compound	symmetry	system	theory	remark	result	experimental value
Y2InGaO6	P-6m2	-	PBEsol	doubtful: it includes the strain energy of another functional's geometry	E_f -2.70 eV per atom	-
Ag2PdPbO4	I-4m2	-	SevenNet-l3i5 (machine-learned potential)	-	E_f -0.32 eV per atom	-
one-dimensional long-period superstructure PdCu₃	P4/mmm	-	MEAM (force field)	-	average volume per atom 12.0 Å^3/atom	PdCu3 (P4mm): volume 12.61 Å³/atom (diffraction)
Ge2CO2	I-4m2	-2.4% biaxial strain in the (001) plane	PBE+D3(BJ)	without LO-TO splitting	maximum zone-center phonon frequency (no LO-TO splitting) 812 cm^-1	-